Simulation summary

formula, symmetry, system, method, remark, calculated electronic band gap [eV], experiment
In2TeS, Fmmm, +2% biaxial strain in the (100) plane, r2SCAN, -, 0.27, -
SnSiGe2, P63mc, +1.6% biaxial strain in the (0001) plane, LDA, -, 0.00, -
As4Se3S3, -, "isolated sheet, +2% uniaxial strain along a shortest lattice vector", PBE, -, 1.73, -
zinc-blende CdSe, F-43m, -3% uniaxial strain along [001], B3LYP, -, 1.48, "unstrained CdSe (zincblende, F-43m): band gap = 1.7 eV (300 K)"
Ga2NAs, P3m1, on the lattice of Ga2NP, optB88-vdW, -, 0.00, -
monoclinic zirconia, -, -, PBE, -, 3.63, band gap = 5.5 eV
SbInSe2Te, R3m, -, LDA, doubtful: the gap is so narrow that the bands may be crossed or inverted, 0.10, -
orthorhombic TiSn3O8, "Immm, no. 71", "-4.5% uniaxial strain along [100], other dimensions held", HSEsol, -, 3.85, -
rhombohedral SrAl2SnO6, "R32, no. 155", -, PBEsol, -, 0.71, -
orthorhombic Sc2InGaN4, "Cmmm, no. 65", -, WC, -, 0.53, -
trigonal Cd3Se2Te, "P3m1, no. 156", +0.75% uniaxial strain along [0001], HSE06@PBE, -, 0.81, -
monoclinic Ge4SSe2Te, "Pm, no. 6", +2% biaxial strain in the (001) plane, GW (G0W0@PBE), -, 1.05, -
orthorhombic AuIn2Sn2, "Aea2, no. 41", "+4.5% biaxial strain in the (001) plane, other dimensions held", PBE, -, 0.00, -
triclinic HfNF, "P-1, no. 2", +2% biaxial strain in the (001) plane, HSE06@PBE, -, 4.10, -
SnGeS4, I-4, -, PBE0@PBE, -, 3.74, -
monoclinic SiGe, "Cm, no. 8", -, HSE06@PBE, -, 1.04, "Si0.5Ge0.5 (alloy, amorphous): optical gap = 1.43 eV (film, hydrogenated a-Si,Ge:H, about 50 at.% Ge, magnetron sputtered, Tauc plot)"